Simulation summary

At the DFT (r2SCAN) level, rhombohedral Li₃BiS₃ (space group R3c, no. 161) shows a bulk elastic modulus of 31 GPa.

At the DFT (r2SCAN) level, cubic ScMn₃Co₈Si₄ (space group Pm3̄m, no. 221) shows a maximum local moment m_max of 3.09 Bohr magnetons, a saturation magnetization of 1.04 T and a modulus of the electron spin polarization P(EF) of 100 %.

At the r2SCAN+U level, rhombohedral AlCrCl₆ (space group R3, no. 146) shows a volume per atom of 23.5 A^3/atom.

At the r2SCANh level, SrAlSiH (space group P3m1) shows a theoretical band gap Eg of 1.29 eV. Experimentally, SrAlSiH (P3m1) has an optical gap of 0.63 eV (at an unstated temperature, by optical absorption).

According to DFT (r2SCAN), hexagonal KGdF₄ (space group P6̄, no. 174) (remark: the magnetic order is undecided) has a net magnetic moment μ of 1.17 μB/atom.

At the r2SCAN+rVV10 level, triclinic Gd₃NCl₆ (space group P1̄, no. 2) shows a formation energy of -2.53 eV per atom.

According to DFT (PBE), K2WBr6 (space group Fm-3m) has a maximum local moment m_max of 1.28 Bohr magnetons, a saturation magnetization of 0.08 T, a modulus of the electron spin polarization P(EF) of 100 % and a min(E_non-FM) − EFM of 38 meV per magnetic atom.

At the r2SCAN+D4 level, monoclinic (C₂H₈N)₂(Br₂)Br₂ (space group C2/m, no. 12) shows a volume per atom of 12.0 A^3/atom.